DFT results

Q: What does r²SCAN+rVV10 give for LiTl2AlCl6 in Fm-3m?
A: The average volume per atom is 23 Å³ per atom.

Q: What does PBE give for rhombohedral Hf3(BO3)4 in R32?
A: The average volume per atom is 12 Å³ per atom.

Q: What does r²SCAN+rVV10 give for monoclinic La3Cu3As4 in C2/m?
A: The average volume per atom is 22 Å³ per atom.

Task: estimate the r²SCAN+rVV10 result for Be2Al2Se5 in P21.
Answer: average volume per atom 21 Å³ per atom

Q: What does r2SCAN give for tetragonal Y2ScGe2 in P4/mbm?
A: The average volume per atom is 23 Å³ per atom.

Task: estimate the PBE result for Li2MnSb in Fm-3m.
Answer: average volume per atom 17 Å³ per atom

Task: estimate the r2SCAN result for Eu3TlO in Pm-3m.
Answer: average volume per atom 26 Å³ per atom

Task: estimate the r2SCAN result for rhombohedral BaReF6 in R-3.
Answer: average volume per atom 14 Å³ per atom

Q: What does r2SCAN give for PtCu2Zn5 in I4/mmm?
A: The average volume per atom is 13 Å³ per atom.

Task: estimate the HSE06 result for δ-AlO(OH) in Pmn2_1.
Answer: average volume per atom 7 Å³ per atom
As measured, it has a volume of 7.05 Å³/atom (diffraction).

Task: estimate the r2SCAN result for Ti2CoGa8 in P4/mmm.
Answer: average volume per atom 15 Å³ per atom

Task: estimate the r2SCAN result for triclinic CuMgMn3Ti3O12 in P1.
Answer: average volume per atom 10 Å³ per atom